Simulation summary

- Ca2LaSbO6 (Pc): r²SCAN, quasi-harmonic to first order average linear CTE at 300 K (r2SCAN) 8.5 ×10⁻⁶ K⁻¹, average linear thermal expansion coefficient from 300 to 1000 K calculated with r2SCAN 9.8 ×10⁻⁶ K⁻¹, average Grüneisen parameter at 300 K (r2SCAN) 1.38, αV BT (300 K, r²SCAN) 3.34 MPa/K
- B3 LiCl: r2SCAN meta-GGA computed Eg (direct) 6.71 eV; vs experiment: LiCl (NaCl structure, Fm-3m): band gap = 9.5 eV (approximate value)
- LiCaCd (Imm2), wavelength: 670, thickness: 10: GGA-PBEsol colour coordinate b* 10, CIELAB chroma C*ab 10, fraction of incident solar radiation absorbed by a flat surface 24 %, visible light transmission (VLT) at 10 nm film thickness 54 %, width of the energy window where the principal components of Re ε differ in sign 0.00 eV, difference in %R between polarizations (λ = 670 nm) 6 points
- Y2ScMg4Ir3 (P4/mbm): r2SCAN meta-GGA formation energy -0.42 eV atom⁻¹
- NbSiAs (P4/nmm): r2SCAN meta-GGA ρ(300 K) 41.0 μΩ·cm; vs experiment: resistivity = 410 μΩ cm (300 K)
- Li2WO4 (R-3): r2SCAN meta-GGA (remark: without LO-TO splitting) highest Γ-point phonon frequency 958 1/cm
- K16O7(O2) (Immm): r2SCAN meta-GGA computed Kane parameter Ep for the transition across the lowest direct bandgap 0.01 eV
- Zr3GeO8 (P-43m): r2SCAN meta-GGA total (electronic + ionic) dielectric constant 20.3
- Cs2SrCl4 (Pbam): r²SCAN+rVV10 ρ_calc 3.18 g/cm³, energy relative to competing phases 33 meV atom⁻¹, cohesive energy 3.82 eV atom⁻¹
- RbAg3Te2 (C2/m): r²SCAN+rVV10 atomic volume 28.1 A^3/atom; vs experiment: volume = 28.47 Å³/atom (diffraction)
- LiNbSi2O7·3H2O (P1): HSE06 hybrid DFT computed bandgap 5.41 eV
- LaCuO2 (P63/mmc), temperature: 300: Boltzmann equation in PET-MAD (on a structure that the potential relaxed and DFT didn't) direction-averaged lattice thermal conductivity at 300 K from the phonon BTE with a machine-learning interatomic potential 13.10 W m⁻¹ K⁻¹, largest principal value of the lattice thermal conductivity tensor at 300 K (machine learning interatomic potential, phonon BTE) 15.70 W m⁻¹ K⁻¹, lattice thermal conductivity along the least conductive direction at 300 K (BTE, machine-learned potential) 11.9 W m⁻¹ K⁻¹, ratio of κL along the most conductive direction to that along the least conductive at 300 K (Boltzmann transport, ML interatomic potential) 1.32, κL,avg (300 K, isotopically pure, BTE, MLIP) 13.20 W m⁻¹ K⁻¹, mode-averaged relative phonon linewidth ⟨Γ/ω⟩ (MLFF + BTE, 300 K) 2.4 %
- Mg2GeO4 (Imma): r2SCAN meta-GGA maximum eigenvalue of the hole effective-mass tensor 12.58 m_e, VB1–VB2 splitting at the VBM 0.22 eV, smallest vertical gap to the next band up among states near the conduction band edge 1.59 eV, minimum VB1–VB2 splitting over states near the VBM 0.06 eV
- TlLu2CuTe4 (R3m): r²SCAN, of the electrons alone, at long wavelengths birefringence magnitude 0.018, n 3.133
- Hf4ON4 (I4/m), wavelength: 633, thickness: 10: r²SCAN, for the best-conducting or the mean polarisation lowest plasmon resonance energy (max-conductivity or avg. polarization) 2.63 eV
- Tl5TaO5 (Cmc21): r2SCAN meta-GGA electron density-of-states effective mass 0.91 m_e, lightest principal electron mass 0.81 m_e, electron effective mass in the heaviest direction 1.03 m_e, splitting between the lowest and next conduction bands at the conduction band minimum 0.63 eV, DOS effective mass md* for holes 1.18 m_e, minimum eigenvalue of the hole effective-mass tensor 0.88 m_e